Within r2SCAN, AlCo2Mo (P4/mmm, tetragonal) (remark: doubtful: it relaxed to a cell whose proportions differ from the given one's by over 8%) is found to have a compression modulus of 210 GPa.
Within CHGNet 0.3.0 (machine-learned potential), ordered Sn0.5Ge0.5O2 (Cmmm, orthorhombic) is found to have a compression modulus of 180 GPa.
Within GFN1-xTB (tight binding), MoS4Zr (P-6m2, hexagonal) (remark: doubtful: it relaxed to a cell whose proportions differ from the given one's by over 8%) is found to have a compression modulus of 54 GPa.
Sr3Zr2SnO9 (P4/mmm) was studied in SevenNet-l3i5 (machine-learned potential), where its compression modulus equals 150 GPa.
Within MACE-MPA-0 (machine-learned potential), PtPdCo2 (C2/m) is found to have a compression modulus of 194 GPa.
Within PBEsol, ordered In0.5Al0.5N (P3m1, trigonal) is found to have a compression modulus of 162 GPa.
Al2Co2Ga (P3m1, trigonal) was studied in MACE-MPA-0 (machine-learned potential), where its compression modulus equals 131 GPa.
Experimentally, AsNb (tetragonal, I41md) has a bulk modulus of 180 GPa (high-pressure XRD). AsNb (I41md, tetragonal) (using the NbP cell parameters) was studied in PET-OMat-S (machine-learned potential), where its compression modulus equals 252 GPa.
Within PBE, Cu2KO3Rb (R-3m, rhombohedral) is found to have a compression modulus of 21 GPa.
Within LAK, zinc-blende Si0.5Ge0.5 (F-43m, cubic) is found to have a compression modulus of 81 GPa.
Within AM05, B2 TiRu (Pm-3m) is found to have a compression modulus of 237 GPa.
Within SevenNet-0 (machine-learned potential), CSi3 (R3m) is found to have a compression modulus of 105 GPa.
Within SevenNet-0 (machine-learned potential), GaAl2BAs4 (P3m1) is found to have a compression modulus of 67 GPa.
When NSc (Fm-3m) is measured, the bulk modulus is 221 GPa (powder, synchrotron XRD in a diamond anvil cell to 53.9 GPa). rock-salt NSc was studied in PBE, where its compression modulus equals 203 GPa.
Experimentally, Nb (Im-3m) has a bulk modulus of 169 GPa (298 K, isothermal, ultrasonic). Within r2SCAN, Nb is found to have a compression modulus of 177 GPa.
CuH12N2O6Pb (P-1, triclinic) was studied in SevenNet-0+D3(BJ) (machine-learned potential), where its compression modulus equals 37 GPa.
Si4TiW2Zr (Pmm2, orthorhombic) was studied in SevenNet-l3i5 (machine-learned potential), where its compression modulus equals 132 GPa.
HfO6Pb2Ti (P4/mmm, tetragonal) was studied in SevenNet-l3i5 (machine-learned potential), where its compression modulus equals 169 GPa.
Within PBEsol, Al2PN (P-4m2) is found to have a compression modulus of 119 GPa.
Within PBE+D3(BJ), Ga4S2SeTe (P3m1, trigonal) is found to have a compression modulus of 32 GPa.
ordered In1.5Al0.5O3 (R3, rhombohedral) was studied in SevenNet-0 (machine-learned potential), where its compression modulus equals 160 GPa.
When GaP (zinc blende, F-43m) is measured, the bulk modulus is 87.5 GPa (single crystal, single-crystal XRD in diamond anvil cell). wurtzite GaP (P63mc) was studied in LDA, where its compression modulus equals 90 GPa.
In the lab, BiLa (Fm-3m) shows a bulk modulus of 52 GPa (rock salt (B1), powder, high-pressure synchrotron XRD). BiLa (Fm-3m, cubic) was studied in PET-MAD-S 1.6 (machine-learned potential), where its compression modulus equals 40 GPa.
AlAs2Ga2P (Imm2, orthorhombic) was studied in PET-OMAD-S (machine-learned potential), where its compression modulus equals 70 GPa.